Calculated properties

| Compound | Space group | Method | Result | observed |
|---|---|---|---|---|
| B2 MnNi | Pm-3m | r2SCAN meta-GGA | manganese site moment 3.78 μB; nickel site moment 1.01 μB | MnNi (P4/mmm): ordered moment = 3.8 μB (for Mn, give or take 0.3, by neutron diffraction) |
| AlPdTm | Pnma, No. 62 | r2SCAN meta-GGA | plasma frequency 3.76 eV; r.m.s. Fermi speed 5.15 ×10⁵ m/s; figure of merit ρ0λ 19.0 ×10⁻¹⁶ Ω m²; lowest Drude plasma frequency 2.97 eV; Drude plasma energy (maximum over directions) 4.30 eV; resistivity × MFP along the best axis 15.0 ×10⁻¹⁶ Ω m² | - |
| Bi3La4Sr2O2 | I4/mmm, No. 139 | r²SCAN+rVV10 | G 31.0 GPa; Young modulus 78.8 GPa; transverse contraction ratio 0.27; density ρ 7.07 g/cc; incompressibility K 57.1 GPa; universal anisotropy index A^U 0.08 | - |
| Ni2CoMn3P6O24 | P1, No. 1 | r²SCAN+U | elastic tensor component C11 221 GPa; elastic tensor component C12 123 GPa; elastic tensor component C13 109 GPa; elastic tensor component C22 231 GPa; elastic tensor component C23 105 GPa; elastic tensor component C33 243 GPa | - |